DFT results

formula  space group  case  experiment  theory  remark  highest-frequency Γ mode without LO–TO splitting [cm-1]
GeKMg3P4Rb  P2  -1.2% uniaxial strain along [001]  -  PET-MAD-S 1.6+D3(BJ) (machine-learned potential)  without LO-TO splitting  388
Rb3NaAuICl2  Pm  +1.5% shear strain between [100] and [010]  -  DFT-PBEsol  without LO-TO splitting  149
fct iron platinum  -  +1% uniaxial strain along [100]  -  PET-OMat-S (machine-learned potential)  without LO-TO splitting  218
cubic Hf3N4  I-43d  +3% uniaxial strain along [110], other dimensions held  -  PET-MAD-S 1.6 (machine-learned potential)  without LO-TO splitting  671
Br5Cs2MoO  I4mm  -  -  DFT-PBEsol  without LO-TO splitting  959
InNi2  Fd-3m  on the lattice of Cu2In  -  DFT-HSE06  doubtful: the run may have ended in a false, metastable or unconverged electronic or spin state; without LO-TO splitting  284
CaLaNi2Si4  Amm2  -  -  PET-MAD-S 1.6 (machine-learned potential)  without LO-TO splitting  371
GaSi3Sr2  Pmm2  -  -  PET-OMAD-S (machine-learned potential)  without LO-TO splitting  422
Br6CdLi2Sn  R3  -1.5% biaxial strain in the (10-10) plane  -  MACE-MPA-0 (machine-learned potential)  without LO-TO splitting  231
MgAg2Al2  C2/m  -  -  DFT-HSE06  without LO-TO splitting  326
SrHfO3  Imma  -  -  DFT-PBEsol  without LO-TO splitting  808
Ba2AgAuO4  C2/m  +1.12% shear strain between [100] and [001]  -  DFT-HSE06  without LO-TO splitting  575
β-magnesium silver antimonide  P4/nmm  +0.75% biaxial strain in the (100) plane  -  CHGNet 0.3.0 (machine-learned potential)  without LO-TO splitting  117
Ca3AlN3  P4/mmm  -1% uniaxial strain along [001]  -  PET-OMAD-S (machine-learned potential)  without LO-TO splitting  974
I2O2Pb2Zn  C2/m  -  -  DFT (LDA)  without LO-TO splitting  545
Cd3S2Te  P6_3mc  -  -  DFT-PBEsol  without LO-TO splitting  287
Heusler AlTiZr2  -  -  -  DFT-r2SCAN  doubtful; without LO-TO splitting  276
CGeNbTi  P-6m2  -  -  DFT-PBEsol  without LO-TO splitting  647
CoMn3  Pm-3m  -  -  GAM  doubtful; without LO-TO splitting  259
HgSeTe2Zn2  Imm2  -  -  DFT-HSE06  without LO-TO splitting  195
LiO6P2Ru  R3  -  -  DFT-PBEsol  without LO-TO splitting  1149
KLiSe  P-6m2  -  -  SevenNet-0 (machine-learned potential)  without LO-TO splitting  306
aluminum antimonide  P4_2/mnm  -  AlSb (F-43m): highest zone-centre phonon 319 cm⁻¹ (infrared reststrahlen reflectivity)  DFT-HSE06  without LO-TO splitting  336
Ag2HgS2Se2Sn  Fmm2  -2.4% biaxial strain in the (001) plane  -  DFT-PBEsol  without LO-TO splitting  314
Al4N3P  P3m1  at 3 GPa  -  DFT-PBEsol  without LO-TO splitting  759
YPd  Cmcm  -  -  DFT-r2SCAN  without LO-TO splitting  168
Hf2Sn  I4/mcm  -  -  MACE-MPA-0 (machine-learned potential)  without LO-TO splitting  199
BiCuSn  F-43m  -  -  optB88-vdW  without LO-TO splitting  101
Cu5Sn  R32  -  -  MACE-MPA-0 (machine-learned potential)  without LO-TO splitting  220
AgMgRbTe2  I-4m2  -  -  PET-OMat-S (machine-learned potential)  without LO-TO splitting  242
Ga4In2P3Sb3  P3m1  on the lattice of In2Ga4As3Sb3  -  DFT-r2SCAN  without LO-TO splitting  334
Sb3ScSe3Te3  Pm  -  -  r2SCAN+rVV10  without LO-TO splitting  231